crystal & space group & theory & result & experimental value \\
\hline
LaBiOSe$_{2}$ & P4/nmm & HSE06 with spin-orbit coupling & HSE06+SOC band gap 0.46 eV; signed inversion gap at the HSE06 level (positive if normal, negative if inverted) 3.34 eV; HSE06 topological band gap 0.00 eV & - \\
InTe & P$\bar{3}$m1 & r2SCAN with spin-orbit coupling & r2SCAN+SOC band gap 0.47 eV & InTe (tetragonal TlSe-type, I4/mcm): band gap 0.4 eV (77 K, scanning tunnelling spectroscopy) \\
LiCa$_{2}$Al$_{3}$ & R$\bar{3}$m & r2SCAN & bandwidth of hyperbolic dispersion 0.00 eV; CIE 1976 a,b chroma 5; perceptual lightness L* 81; a* (CIE 1976 L*a*b*) 5; CIELAB yellow-blue coordinate b* 2; minimum plasma energy over polarizations 3.53 eV & - \\
Tl$_{2}$TeCl$_{6}$ & Fm$\bar{3}$m & r2SCAN+rVV10 & highest hole effective mass in any crystal direction 2.85 m_0; energy separation to the next band at the valence band maximum 1.08 eV; closest approach in energy of the next band to the lowest conduction band in the vicinity of the CBM 0.97 eV; smallest separation ΔE$_{min}$ to the next band for near-edge hole states 0.99 eV; averaged effective mass of the heavier carrier type (electron or hole) 2.85 m_0; mean effective mass ratio max(m$_{e}$*, m$_{h}$*)/min(m$_{e}$*, m$_{h}$*) 5.28 & - \\